Simulation summary

Crystal  Symmetry  Case  Theory  Remark  Result  experiment
Al5P4As  Imm2  -  PBEsol  -  direction-averaged hole mass m$_{h}$ (harmonic mean) 0.438 mₑ  -
CaZn3O4  I-42m  +1% uniaxial strain along [100], other dimensions held  r2SCAN  -  direction-averaged hole mass m$_{h}$ (harmonic mean) 1.143 mₑ  -
HfZr$_{2}$SiO$_{8}$  I$\bar{4}$  -  WC  -  direction-averaged hole mass m$_{h}$ (harmonic mean) 2.041 mₑ  -
AlIn$_{3}$O$_{6}$  R3  biaxially strained by -2% in the (10$\bar{1}$0) plane  PBE  doubtful  direction-averaged hole mass m$_{h}$ (harmonic mean) 2.125 mₑ  -
Al2SeS  R3m  +2.4% biaxial strain in the (0001) plane, other dimensions held  PBE+D4  -  direction-averaged hole mass m$_{h}$ (harmonic mean) 0.483 mₑ; E$_{strained}$ − E$_{unstrained}$ 10.50 meV atom⁻¹; mean in-plane stress (negative in compression) 2.919 GPa  -
Ge$_{2}$SSe$_{3}$  C2  biaxially strained by +2.4% in the (001) plane  r2SCAN  doubtful  direction-averaged hole mass m$_{h}$ (harmonic mean) 1.295 mₑ  -
LiAsI$_{4}$  C2/m  -  LDA  -  direction-averaged hole mass m$_{h}$ (harmonic mean) 0.782 mₑ  -
Sr2ZrSnO6  I4/m  +2.25% biaxial strain in the (001) plane, other dimensions held  rSCAN  doubtful  direction-averaged hole mass m$_{h}$ (harmonic mean) 2.119 mₑ  -
cubic caesium lead bromide  Pm$\bar{3}$m  ε_[111] = -0.8%, uniaxial  r2SCAN  -  direction-averaged hole mass m$_{h}$ (harmonic mean) 0.177 mₑ; E$_{strained}$ − E$_{unstrained}$ 0.119 meV atom⁻¹; tension-positive uniaxial stress -0.106 GPa  unstrained CsPbBr3 (Pnma): hole mass = 0.24 m_e (single crystal, angle-resolved photoelectron spectroscopy)
InGaSSe  -  two-dimensional (2D) nanosheet, biaxial strain ε$_{∥}$ = +0.5%  MS2  -  direction-averaged hole mass m$_{h}$ (harmonic mean) 0.307 mₑ  -
GeSn$_{3}$S$_{5}$Se$_{3}$  Pm  biaxially strained by +1.6% in the (001) plane  PBE+D3(BJ)  -  direction-averaged hole mass m$_{h}$ (harmonic mean) 0.576 mₑ; E$_{strained}$ − E$_{unstrained}$ 4.699 meV atom⁻¹; mean in-plane stress (negative in compression) 2.054 GPa  -
GeSnI4  -  sheet, +0.75% biaxial strain in its plane  PBEsol+D3  doubtful  direction-averaged hole mass m$_{h}$ (harmonic mean) 1.171 mₑ  -
LaAlNb2O8  C2  -  PBE  doubtful  direction-averaged hole mass m$_{h}$ (harmonic mean) 2.345 mₑ  -
Ta$_{3}$VN$_{4}$O$_{4}$  Cm  -  r2SCAN  doubtful  direction-averaged hole mass m$_{h}$ (harmonic mean) 1.556 mₑ  -
GeSi$_{5}$N$_{8}$  I$\bar{4}$  biaxially strained by -1% in the (110) plane  LDA  doubtful  direction-averaged hole mass m$_{h}$ (harmonic mean) 1.336 mₑ  -
diyttrium trichloride  C2/m  -  AM05  -  direction-averaged hole mass m$_{h}$ (harmonic mean) 3.083 mₑ  -
SnMgO$_{2}$  P4mm  under 4 GPa pressure  PBE+D3(BJ)  -  direction-averaged hole mass m$_{h}$ (harmonic mean) 0.681 mₑ  -
Ba$_{2}$Sb$_{2}$O$_{5}$  P2$_{1}$/c  (001) in-plane biaxial strain of +2%, no out-of-plane cell relaxation  PBE  doubtful  direction-averaged hole mass m$_{h}$ (harmonic mean) 1.492 mₑ  -
Cu$_{2}$CdSiSe$_{4}$  I$\bar{4}$  -  PBEsol  -  direction-averaged hole mass m$_{h}$ (harmonic mean) 0.161 mₑ  -
MgZnF$_{4}$  Cmmm  -  GLLB-SC  doubtful  direction-averaged hole mass m$_{h}$ (harmonic mean) 1.539 mₑ  -
GaAl$_{2}$As$_{3}$  Imm2  ε_[100] = -2.4%, uniaxial  LDA  -  direction-averaged hole mass m$_{h}$ (harmonic mean) 0.188 mₑ; E$_{strained}$ − E$_{unstrained}$ 4.755 meV atom⁻¹; tension-positive uniaxial stress -2.856 GPa  -
HfZr$_{2}$TiO$_{8}$  P$\bar{4}$2m  (001) in-plane biaxial strain of +1.5%, no out-of-plane cell relaxation  PBEsol  doubtful  direction-averaged hole mass m$_{h}$ (harmonic mean) 2.323 mₑ  -
Cr$_{2}$GeO$_{4}$F$_{2}$  Pnma  constrained to the V$_{2}$GeO$_{4}$F$_{2}$ lattice  r2SCAN  doubtful  direction-averaged hole mass m$_{h}$ (harmonic mean) 5.934 mₑ  -
calcium carbonate  Pnma  (001) in-plane biaxial strain of +2.4%, no out-of-plane cell relaxation  PBE  doubtful  direction-averaged hole mass m$_{h}$ (harmonic mean) 3.126 mₑ  -
Ba$_{2}$Al$_{4}$AsP$_{3}$  P2$_{1}$  ε_[100] = -1%, uniaxial  PBE+D4  -  direction-averaged hole mass m$_{h}$ (harmonic mean) 0.644 mₑ; E$_{strained}$ − E$_{unstrained}$ 0.461 meV atom⁻¹; tension-positive uniaxial stress -0.605 GPa  -
W2Mo2S3Se5  Cm  +2% biaxial strain in the (100) plane, other dimensions held  PBE+D3(BJ)  -  direction-averaged hole mass m$_{h}$ (harmonic mean) 0.757 mₑ; E$_{strained}$ − E$_{unstrained}$ 11.05 meV atom⁻¹; mean in-plane stress (negative in compression) 4.667 GPa  -
CdMgC$_{2}$S$_{6}$  R$\bar{3}$  -  PBEsol  -  direction-averaged hole mass m$_{h}$ (harmonic mean) 1.093 mₑ  -
YIn$_{2}$AlO$_{6}$  R3  -  PBE  -  direction-averaged hole mass m$_{h}$ (harmonic mean) 2.078 mₑ  -
Sr$_{2}$TiSnO$_{6}$  Amm2  -  PBEsol  doubtful  direction-averaged hole mass m$_{h}$ (harmonic mean) 1.096 mₑ  -
scandium orthotantalate  Cmc2$_{1}$  -  r2SCAN  doubtful  direction-averaged hole mass m$_{h}$ (harmonic mean) 1.473 mₑ  -
La$_{3}$AgSiS$_{7}$  P6$_{3}$  biaxially strained by -0.5% in the (0001) plane  PBE+D3(BJ)  -  direction-averaged hole mass m$_{h}$ (harmonic mean) 1.251 mₑ  -
MgZnO$_{2}$  C2/m  ε_[100] = -3.6%, uniaxial  r2SCAN  doubtful  direction-averaged hole mass m$_{h}$ (harmonic mean) 0.958 mₑ  -